First-principles data

TaVO4 [I41md] by Boltzmann equation in the hybrid HSE06 -> average phonon linewidth-to-frequency ratio at 300 K from the Boltzmann transport equation with HSE06 1.64 %
Mo3Ru [Pm-3n] by DFT-r2SCAN -> net spin moment 0.00 μB per atom
Ti2O(PO4)2 [C2/m] by DFT-r2SCAN -> G 64 GPa, Young's modulus 159 GPa
(411)-oriented Dy3Cu3Sb4 surface [I-43d] by DFT-r2SCAN -> surface energy per unit area 1.12 J/m²
In2Ga3As3S3 [Pmm2] by Boltzmann equation in r2SCAN -> wave-like tunneling fraction of the lattice thermal conductivity at 300 K from the Boltzmann transport equation with r2SCAN 2.00 %, average phonon broadening relative to mode frequency at 300 K from the BTE with the r2SCAN functional 2.00 %, direction-averaged lattice contribution to the thermal conductivity at 300 K from Boltzmann transport theory at the r2SCAN level 5.51 W m⁻¹ K⁻¹
triclinic cobalt metavanadate by r2SCAN+U -> theoretical density 4.28 g/cm^3, ΔE vs. competing phases -2 meV/atom
PdAu4In2 [Cmmm] by DFT-r2SCAN -> G 25 GPa, Young's modulus 70 GPa
cadmium(II) oxide [Fm-3m], temperature: 300 by DFT-HSE06 -> HSE06 κ_ph(300 K) along the crystallographic c axis from the Peierls–Boltzmann equation 9.77 W m⁻¹ K⁻¹
Li4Sr2MgSi2N6 [C2/m] by DFT-r2SCAN -> bulk modulus K 96 GPa
Rb2TeS [Pnma] by AMSET without the carriers' screening of phonons (r2SCAN's bands fitted to HSE06's, with spin-orbit coupling) -> ratio of POP to total scattering rate for holes in the pristine crystal at T = 600 K 97 %, ratio of the maximum p-type power factor along the best axis to the worst-axis power factor at the same carrier concentration (AMSET, 600 K) 4.0, maximum p-type power factor along the best axis at 600 K from AMSET 0.9 μW/(cm K²), p-type conductivity at p = 10¹⁹ cm⁻³ and 600 K (AMSET) 0.00 S/cm, AMSET carrier mobility at a p-type doping level of 10¹⁹ cm⁻³ and T = 600 K 0.0 cm²/Vs
calcium metaborate-I by DFT-r2SCAN -> atomic volume 11.0 Å³/atom [experiment: volume = 10.98 Å³/atom (diffraction)]
Sn4As3 [R-3m] by isotropic Eliashberg theory in PBEsol -> superconducting transition temperature from isotropic Eliashberg theory 0.4 K [experiment: superconducting temperature = 1.2 K (laitakarite type)]
La2N2S [C2/c], (310) surface by DFT-r2SCAN -> surface energy per unit area 0.85 J/m²
YCdPb [P-62m] by DFT-r2SCAN -> net spin moment 0.00 μB per atom
(11-20)-oriented CuScS2 surface [P3m1] by DFT-r2SCAN -> surface energy per unit area 0.73 J/m²
MgV3O8 [P21/c] by r2SCAN+U -> G 46 GPa, Young's modulus 120 GPa